Simulation summary

Formula & Case & Method & Result & measured \\
\hline
niobium tin sulfide NbSnS$_4$ & sheet, in-plane uniaxial ε = +1.5%, ⊥ shortest lattice translation & LDA & work function Φ 5.90 eV & - \\
zinc-blende mercury selenide & - & RPBE & volume 30.9 Å³ per atom & volume = 28.07 Å³/atom (diffraction) \\